Calculated properties

HSEsol gives BiCuRb2 (Cmcm) a theoretical minimum direct energy gap of 1.30 eV, a mass density of 4.98 g/cc and an E_compound − E_competing phases of 21 meV/atom. When NaNbO3 (Pbcm) is measured, the optical gap is 3.5 eV (at an unstated temperature, by electron energy-loss spectroscopy, on a polycrystal). r2SCAN gives sodium niobium oxide (Im-3) a theoretical E_gap of 2.41 eV.